| Compound | Space group | Case | Theory | Theoretical bandgap [eV] | measured |
|---|---|---|---|---|---|
| A15 niobium-germanium | No. 223 | uniaxial strain ∥ [110]: +1.5% | HSE06 | 0.00 | unstrained Nb3Ge (Pm-3n): band gap = 0 eV (a metal, no gap) |